Calculated properties

According to PBEsol, the (100) surface of RuCoNi (space group C2/m) (5.2 Å film) has a work function of 4.74 eV.
According to MVS, the (001) surface plane of tetragonal ZrIn2 (space group #141) (t_film = 13.6 Å) has a work function of 3.88 eV.
According to HSE06, a substitutional arsenic impurity at the sulfur site (As_S) (site 2 of 3) in wurtz-stannite Ag2CdGeS4 (site fraction 1/16) has a calculated widest gap near the Fermi level of 0.908 eV, a calculated gap between filled and empty levels of 0.908 eV, a net spin moment of the cell of 1 μB and a largest spin moment on one atom of 0.332 μB. Experiment gives undoped Ag2CdGeS4 (Pna21) a band gap of 2.32 eV (UV/vis/NIR diffuse reflectance).
At the PBEsol level, orthorhombic AlIn3PAsSb2 (space group #38) shows a formation energy of -0.12 eV/atom.
According to PBEsol, a (10-11) film of Ni2AuIn4 (thickness t ≈ 7 Å (ordered-cell indices), Bi substitution at the outermost In sites) has a mean distance to the nearest neighbour of 2.604 Å, a height between the outermost atoms of 6.315 Å and a distance from a replaced site to the nearest atom of the rest of the film of 2.595 Å.
According to PBEsol, a neutral missing silver atom (V_Ag) (site 3 of 3) in trigonal NiAg3In6 (space group #156) (calculated in a cell of 30 atoms) has a density of states within about 0.4 eV of the Fermi level of 0.352 states/eV per atom.
At the r²SCAN level, the (001) surface plane of tetragonal Fe8Sn (space group #139) (t_film = 3.6 Å) shows a net magnetic moment of 2.57 μB/atom.
According to r²SCAN, Gd substituting for V in ZnV2O4 (space group I41/amd) (1 in 8) (remark: not the ground state) has a density of states within about 0.4 eV of the Fermi level of 0.252 states/eV per atom, a spin polarisation near the Fermi level of 99.81 %, a net spin moment of the cell of 21 μB and a largest spin moment on one atom of 6.900 μB.
According to r²SCAN+D4, a substitutional bismuth impurity at the tellurium site (Bi_Te) in orthorhombic Cd2HgSe2Te (space group #44) (site fraction 1/5) has a substitution energy of 1.84 eV.
At the vdW-DF level, Mo substituting for Ni in 2H-BaNiO3 (space group P63/mmc) (1 in 6) shows a net spin moment of the cell of 2 μB and a largest spin moment on one atom of 0.636 μB.
At the PBEsol level, a neutral missing magnesium atom (V_Mg) (site 1 of 2) in hexagonal Mg2La (space group #194) (36-atom supercell, La-rich conditions) shows a formation energy of 1.13 eV.
According to PBEsol, the (100) surface plane of orthorhombic CsBi2F7 (space group #65) (t_film = 14.5 Å) has an electron affinity of 3.06 eV.
At the HSE06 level, tetragonal Si4C (space group #141) (remark: doubtful: it includes the strain energy of another functional's geometry) shows a formation energy of 0.27 eV/atom.
At the PET-OMat-S+D3(BJ) (machine-learned potential) level, CdHg6SeS6 (space group Imm2) shows an elastic Debye temperature of 167.6 K.
According to LDA, tetragonal Mg4Ag3Ga (space group #123) has a calculated band gap of 0.00 eV.
According to mTASK, the (110) surface of HfTiMoCu (space group P4mm) (4.6 Å film) has a density of states within about 0.2 eV of the Fermi level of 0.887 states/eV per atom.